At the r2SCAN0 level, orthorhombic BiMg<sub>2</sub>VO<sub>6</sub> (space group Pnma) shows an ion-clamped dielectric constant of 3.47. At the optB88-vdW level, Ga4SnSe7 (space group Pc) shows a theoretical smallest valence-to-conduction band separation at the same k-point of 1.55 eV. Measurements on it find a band gap of 2.55 eV. According to r²SCAN, orthorhombic cesium tetrachlorocuprate (space group Pnma) has an elastic tensor component C<sub>33</sub> of 24.2 GPa, an elastic tensor component C<sub>44</sub> of 1.8 GPa and an elastic tensor component C<sub>66</sub> of 4.1 GPa. According to optB86b-vdW, TbB2 (space group P6/mmm) has an enthalpy of formation of -0.61 eV per atom. At the vdW-DF-cx level, monoclinic sodium hexafluoroaluminate (space group P2<sub>1</sub>/c) shows an enthalpy of formation of -3.21 eV per atom. Measurements on Na3AlF6 (P21/c) find a formation enthalpy of -3318 kJ/mol (cryolite, 298 K). At the r2SCAN+rVV10 with independent particles and HSE06's gap level, livingstonite (HgSb<sub>4</sub>S<sub>8</sub>) (at the r2SCAN+rVV10 geometry) shows an ion-clamped dielectric constant of 10.3. Measurements on it find an electronic permittivity of 7 (livingstonite, 295 K). At the LAK level, orthorhombic antimony trifluoride (space group Ama2) shows a theoretical VBM–CBM gap of 5.12 eV. When it is measured, the optical gap is 4.3 eV (UV-vis-NIR absorption edge). According to r2SCAN0, rock-salt vanadium nitride has a theoretical VBM–CBM gap of 2.69 eV. Experimentally, VN (Fm-3m) has a band gap of 0 eV (NaCl type, a metal, no gap). According to AM05, Ni2NbSn (space group Fm-3m) has an enthalpy of formation of -0.25 eV per atom. According to PBE, D022 tantalum trialuminide has an enthalpy of formation of -0.32 eV per atom. As measured, it has a formation enthalpy of -95.3 kJ/mol (298 K, Knudsen effusion mass spectrometry). At the HSE06 level, beta-gallium(II) sulfide (space group P6<sub>3</sub>/mmc) shows a theoretical smallest valence-to-conduction band separation at the same k-point of 3.10 eV. Measurements on GaS (P63/mmc) find a smallest direct gap of 2.92 eV (modulated reflectance at room temperature). According to rev-vdW-DF2, L21-Ni<sub>2</sub>TiAl has an atomic volume of 12.6 Å3/atom. According to PBEsol, hcp titanium has a bulk modulus of 119 GPa. In experiments on Ti (P63/mmc), the bulk modulus is 108 GPa (polycrystal, annealed, commercial purity). According to HSE06, hexagonal pentatitanium trisilicide (space group P6<sub>3</sub>/mcm) has an enthalpy of formation of -0.82 eV per atom. In experiments on it, the formation enthalpy is -579.8 kJ/mol, or -0.7512 eV/atom (298 K). According to revPBE+D3, cubic lutetium nitride (space group Fm-3m) has a theoretical VBM–CBM gap of 0.00 eV. As measured, it has a band gap of 1.55 eV (rock-salt). According to r²SCAN, monoclinic tin selenohypodiphosphate (space group P2<sub>1</sub>/c) has an atomic volume of 27.0 Å3/atom. When it is measured, the volume is 25.23 Å³/atom (diffraction). At the HSEsol level, BaSnS2 (space group P21/c) shows a theoretical smallest valence-to-conduction band separation at the same k-point of 2.36 eV. In the lab, it shows a band gap of 2.4 eV (monoclinic). At the PBEsol level, cotunnite-type strontium hydride shows an atomic volume of 14.3 Å3/atom. Experimentally, it has a volume of 14.93 Å³/atom (293 K, diffraction). At the PBE+D3 level, CsTa3O6(SeO3)2 (space group P-3m1) shows an atomic volume of 15.9 Å3/atom. In experiments on CsTa3O6(SeO3)2 (P-3m1), the volume is 15.47 Å³/atom (293 K, diffraction). According to HSE06, monoclinic tantalum pentachloride (space group C2/m) has an enthalpy of formation of -1.47 eV per atom. In experiments on it, the formation enthalpy is -859 kJ/mol (monoclinic, 298 K). At the vdW-DF3-opt2 level, fluorite europium(II) fluoride shows a frequency of the q = 0 transverse optical mode of 177 cm^-1. Experiment gives it a zone-centre TO phonon of 194 cm⁻¹ (fluorite, 298 K). According to HSE06, OsTe2 (space group Pa-3) (on the r2SCAN structure) has a theoretical VBM–CBM gap of 0.48 eV. At the optB88-vdW level, ScMn<sub>2</sub> Laves phase shows a spin magnetic moment of Mn of 1.48 Bohr magnetons. At the BLYP level, trigonal Zn<sub>3</sub>In<sub>2</sub>S<sub>6</sub> (space group P3m1) shows an atomic volume of 23.8 Å3/atom. When it is measured, the volume is 22.29 Å³/atom (diffraction).